orthorhombic Al2WTi [Cmmm] by LDA → energy of formation -0.22 eV/atom
SnTiSSe3, 2D sheet by WC+SOC (remark: doubtful) → work function 5.82 eV
LiCu3O2 [R-3m] by PBE → computed band gap 1.27 eV
tetragonal LaCa2SiP [P4mm] by PBEsol → density of states within about 0.2 eV of the Fermi level 0.170 states/eV per atom
tetragonal Hf2Ge [I4/mcm], (001) biaxial strain, ε_∥ = +2%, ε_⊥ = 0 by PBE → computed band gap 0.00 eV; vs observed: unstrained Hf2Ge (I4/mcm): band gap = 0 eV (metallic, no gap)
orthorhombic ReFe6Ca4O16 [Fmm2] by PBE+U → largest spin moment on one atom 4.210 μB
CsLaS2 [R-3m], +3% shear strain between [0001] and [1-100] by PET-MAD-S 1.6 (machine-learned potential) → energy relative to the unstrained cell 2.151 meV/atom, shear stress 0.717 GPa
trigonal AlInNSb [P3m1] by PET-OMAD-S (machine-learned potential) → energy of formation -0.01 eV/atom
cubic ZrCu [Pm-3m], under uniaxial strain of -1% in the [110] direction by PBE+rVV10L → density of states within about 0.2 eV of the Fermi level 1.353 states/eV per atom, mean Fermi velocity 2.989 10⁵ m/s
RuNi2Sn [Fm-3m] by SCAN → density of states within about 0.2 eV of the Fermi level 1.013 states/eV per atom, mean Fermi velocity 1.722 10⁵ m/s
trigonal AlScYN3 [P3m1], under biaxial strain of +1% in the (0001) plane by GW (G₀W₀@PBE) → computed smallest direct gap 2.347 eV
AuInO2 [P63/mmc] by PBEsol → density 9.731 g/cm³, mean distance to the nearest neighbour 2.072 Å, lattice constant a 3.314 Å, lattice constant c 12.34 Å, mean distance from the Au site to its 2 nearest neighbours 2.035 Å
cubic AgLuRb2I6 [Fm-3m] by PBE (remark: doubtful: it includes the strain energy of another functional's geometry) → energy of formation -1.27 eV/atom
monoclinic ordered Sc0.25In0.75N [Cm], under biaxial strain of +0.8% in the (001) plane by PBE → mean electron mass 0.12 m_e
orthorhombic Ag2AuPd [Pmm2], under biaxial strain of -1% in the (001) plane by r2SCAN+rVV10 (remark: doubtful: the k-mesh, or the interpolation on it, may be too coarse) → density of states within about 0.2 eV of the Fermi level 0.283 states/eV per atom, mean Fermi velocity 9.900 10⁵ m/s
rhombohedral Ti3MnLi2O8 [R-3m] by r²SCAN → largest spin moment on one atom 4.430 μB